{"formula": "hexagonal TiB₂", "xc": "r²SCAN", "electron-phonon resistivity at 300 K [micro-ohm cm]": 6.8, "experiment": "resistivity 7 μΩ cm"}
{"formula": "Ni₂GeSi", "sg": "Pmm2", "xc": "r²SCAN", "electron-phonon resistivity at 300 K [micro-ohm cm]": 10.3}
{"formula": "β-Sn", "sg": "I41/amd", "case": "+3% biaxial strain in the (001) plane", "xc": "GGA-PBEsol", "electron-phonon resistivity at 300 K [micro-ohm cm]": 11.6, "experiment": "unstrained Sn (body-centred tetragonal, I41/amd): resistivity 11.5 μΩ cm (298 K)"}
{"formula": "shandite-type Ni₃Sn₂S₂", "sg": "R-3m", "xc": "GGA-PBEsol", "electron-phonon resistivity at 300 K [micro-ohm cm]": 42.7, "experiment": "resistivity 40 μΩ cm (polycrystal, 98% dense, 300 K, Linseis LSR3-800)"}
{"formula": "face-centered cubic Ag", "case": "+4.5% shear strain between [110] and [001]", "xc": "GGA-PBEsol", "electron-phonon resistivity at 300 K [micro-ohm cm]": 1.6, "experiment": "unstrained Ag (Fm-3m): resistivity 1.63 μΩ cm (293 K)"}
{"formula": "TiRu", "sg": "Pm-3m", "case": "on the lattice of ZrRu", "xc": "r²SCAN", "electron-phonon resistivity at 300 K [micro-ohm cm]": 12.4}
{"formula": "TaVC", "sg": "P3m1", "xc": "GGA-PBEsol", "electron-phonon resistivity at 300 K [micro-ohm cm]": 25.3}